Ta4V2Si5 in C2/c, Ge substituting for Si (next to 3 Si, 5 Ta and 2 V), 1 in 20; r2SCAN+SOC (remark: doubtful: it includes the strain energy of another functional's geometry); energy of substitution: 0.6 eV
AlGaIn₂Se₆ in C2/c, (001) surface plane, 7.9 Å thick film; PBEsol; calculated bandgap: 1.3 eV
TaVO₄ in I-4m2, neutral vacant O site (Va(O)) (next to 1 Ta and 2 V), periodic cell with 30 atoms; HSE06; mean density of states in a window of roughly ±0.4 eV centred on EF: 0.093 states/eV per atom; spin polarisation in the vicinity of the Fermi level: 57.54 %; M_tot per cell: 11.67 μ_B; maximum local spin moment: 2.023 μ_B
SnIn₂S in I-42d, (110) surface plane, 6.6 Å thick film; r²SCAN; ionisation energy: 4.6 eV
Co₂CrW in P4/mmm, neutral C interstitial defect (Cᵢ), 32-atom cell, chemical potentials of the pure elements; PBEsol; ΔEf: -0.2 eV
Sn₂Pd₄YMg in R-3m, (11-20) surface plane, 6.9 Å thick film; HSE06; workfunction: 4.0 eV
Al₃Co₂₀B₆ in Fm-3m; HSE06; mean density of states in a window of roughly ±0.4 eV centred on EF: 0.322 states/eV per atom; spin polarisation in the vicinity of the Fermi level: -43.74 %; maximum local spin moment: 1.902 μ_B; vs observed: ordered moment 0.6 μB (for Co, thermomagnetic measurement)
Ru₃Mo₂Si₃Ge₂ in P2/m, neutral Ge antisite on the Si site (Ge(Si)) (next to 2 Ge, 4 Mo, 4 Ru and 4 Si), 30-atom cell, chemical potentials of the pure elements; HSE06 (remark: doubtful: it includes the strain energy of another functional's geometry); ΔEf: 0.5 eV